Q: What does vdW-DF-cx give for MgZn3S2Te2 [R3m]?
A: The direction-averaged hole mass m_h (harmonic mean) is 0.357 mₑ.

Q: What does r²SCAN give for YAgSe2 [C2]?
A: The direction-averaged hole mass m_h (harmonic mean) is 0.519 mₑ.

Q: What does r²SCAN give for tetragonal gold monochloride [I41/amd, tetragonal]?
A: The direction-averaged hole mass m_h (harmonic mean) is 0.509 mₑ.

Task: estimate the r²SCAN result for monoclinic LiGaSTe [Cc, monoclinic] (remark: doubtful).
Answer: direction-averaged hole mass m_h (harmonic mean) 0.769 mₑ

Task: estimate the r²SCAN result for orthorhombic Sr4SeTe3 [Cmmm, orthorhombic].
Answer: direction-averaged hole mass m_h (harmonic mean) 0.405 mₑ, G_Hill 23.95 GPa, aggregate Young's modulus Y (VRH) 59.09 GPa, ν_H 0.234 and aggregate compressional wave velocity V_P 3.838 km s⁻¹

Q: What does LDA give for orthorhombic LaCuO3 [Ama2, orthorhombic]?
A: The direction-averaged hole mass m_h (harmonic mean) is 2.727 mₑ.

Task: estimate the EV93 result for triclinic AuPbAsO4 [P-1, triclinic] (remark: doubtful).
Answer: direction-averaged hole mass m_h (harmonic mean) 1.954 mₑ

Task: estimate the TASK result for trigonal Sn3Mg3Se5Te [P3m1, trigonal].
Answer: direction-averaged hole mass m_h (harmonic mean) 0.597 mₑ

Q: What does r²SCAN give for hexagonal CaAgSb [P63mc, hexagonal]?
A: The direction-averaged hole mass m_h (harmonic mean) is 0.210 mₑ.
Experiment gives CaAgSb (Pnma) a hole mass of 0.5 m_e (polycrystal, 323 K, Seebeck and Hall data).

Q: What does GGA-PBEsol give for Cs2TlInTe2 [Pm] (1 + 1 superlattice)?
A: The direction-averaged hole mass m_h (harmonic mean) is 0.745 mₑ, the G_Hill is 5.92 GPa, the aggregate Young's modulus Y (VRH) is 15.72 GPa, the ν_H is 0.327, the aggregate compressional wave velocity V_P is 2.073 km s⁻¹ and the transverse elastic wave velocity in the polycrystal is 1.051 km s⁻¹.

Task: estimate the HISS result for monoclinic Pb3SnTe4 [C2/m, monoclinic] (remark: doubtful).
Answer: direction-averaged hole mass m_h (harmonic mean) 0.101 mₑ

Task: estimate the rVV10 result for triclinic Al2Sn3SiO11 [P1, triclinic].
Answer: direction-averaged hole mass m_h (harmonic mean) 2.592 mₑ, G_Hill 18.62 GPa, aggregate Young's modulus Y (VRH) 48.06 GPa, highest Γ-point phonon frequency of the simulation cell 926.7 1/cm and ν_H 0.291